Compound & Space group & Case & Functional & Remark & Result & experiment \\
\hline
monoclinic CdHgZnSe3 & Cm & - & HSE06@PBE & - & theoretical Eg (direct) 0.949 eV & - \\
tetragonal Hf3VCN3 & I4mm & +1% biaxial strain in the (001) plane, other dimensions held & DFT-PBE & doubtful & near-Fermi-level density of states (DOS, window half-width ≈ 0.2 eV) 0.465 states/eV per atom; energy difference ΔE with respect to the unstrained lattice 4.555 meV per atom; direction-averaged in-plane stress σip (positive for tension) 6.357 GPa & - \\
monoclinic NaLaZr2O6 & Cm & - & DFT-r2SCAN & doubtful: it includes the strain energy of another functional's geometry & formation energy from the elements -3.5 eV atom⁻¹ & - \\
rhombohedral Sc6GaN7 & R-3m & - & PET-OMAD-S (machine-learned potential) & - & G_VRH 129.3 GPa; Hill Young's modulus EH 316.6 GPa; second-order elastic constant C11 391.4 GPa; second-order elastic constant C12 100.3 GPa; second-order elastic constant C13 84.28 GPa; second-order elastic constant C33 403.3 GPa & - \\
InGaN2 & P3m1 & P3m1 order with 25% unlike pairs & GFN1-xTB (tight binding) & - & mean atomic volume 15 A^3/atom & - \\
BN & F-43m & at 3 GPa & DFT-PBE & - & electron band mass 0.39 m_e & - \\
rhombohedral VMoN2 & R-3m & - & optB88-vdW & - & theoretical energy band gap 0.0 eV & - \\
orthorhombic InGa2As3 & Imm2 & +3% uniaxial strain along [001] & GFN1-xTB (tight binding) & - & mean atomic volume 25 A^3/atom & - \\
tetragonal RbLaSn2S6 & P4/mmm & - & WC & - & formation energy from the elements -1.0 eV atom⁻¹ & - \\
tetragonal Au2HgSiTe4 & I-42m & - & DFT (LDA) & - & mean atomic volume 30 A^3/atom & - \\
monoclinic SnSiGe2 & Cm & -3% biaxial strain in the (100) plane & DFT-PBEsol & - & energy difference ΔE with respect to the unstrained lattice 19.57 meV per atom; direction-averaged in-plane stress σip (positive for tension) -4.157 GPa & - \\
AlSb & - & sheet, +1.5% uniaxial strain in its plane, at right angles to a shortest lattice vector & MS2 & - & near-Fermi-level density of states (DOS, window half-width ≈ 0.2 eV) 0.486 states/eV per atom; in-plane uniaxial stress (+ tensile, − compressive) 0.035 N/m & - \\
Ba2MnCdO4 & P4/mmm & +1.2% biaxial strain in the (001) plane & DFT-PBEsol & - & strain component in the direction normal to (001) -1.039 % & - \\
monoclinic La2MnSnO6 & C2/m & -1% uniaxial strain along [100] & DFT-PBEsol & - & maximum first-shell bond length around tin 2.082 angstrom; average transverse strain 0.293 % & - \\
tetragonal CaZrPd6B & P4mm & - & PET-OMat-S (machine-learned potential) & - & mean atomic volume 16 A^3/atom & - \\
tetragonal Cu2NF & P-4m2 & +2.4% uniaxial strain along [110] & DFT-PBE & - & average transverse strain -1.032 % & - \\
α-LiAlO2 & - & -0.5% uniaxial strain along [0001] & DFT-r2SCAN & - & lowest ω_opt(Γ) (< 0 if imaginary) 264.1 cm^-1; average high-frequency dielectric constant 2.912 & - \\
trigonal In2PAs & P3m1 & -0.5% uniaxial strain along [0001] & PET-OMat-S (machine-learned potential) & without LO-TO splitting & top zone-centre optical mode 288 cm^-1 & - \\
cubic PbZrO3 & Pm-3m & - & DFT-PBEsol & - & density 8.101 g/cm³; nearest-neighbor distance averaged over all atoms 2.242 angstrom; lattice parameter a 4.141 angstrom; average of the 12 shortest interatomic distances from the Pb site 2.928 angstrom & density = 7.9826 g/cm³ (cubic perovskite, 520 K, X-ray density from lattice constant), a = 4.15 Å (cubic, 573 K) \\
VPtS2Se2 & - & two-dimensional structure, on the lattice of SnPtS2Se2 & DFT-HSE06 & - & magnetization M 0.2 μB per atom & - \\
Li6NBr3 & I4/m & - & PBEsol+D3(BJ) & doubtful & electron band mass 0.43 m_e & - \\
open-framework Si (Si24) & Cmcm & at 2 GPa & DFT-PBE & - & mean atomic volume 21 A^3/atom & Si (Fd-3m) at ambient pressure: volume = 20.02 Å³/atom (diffraction) \\
orthorhombic W2MoO9 & Cmmm & +2% uniaxial strain along [010], other dimensions held & HSE06@PBE & - & theoretical Eg (direct) 2.537 eV & - \\
cubic HfZr & Pm-3m & - & PET-OMat-S (machine-learned potential) & - & ΔE relative to the CuPt-type structure 87.06 meV per atom & - \\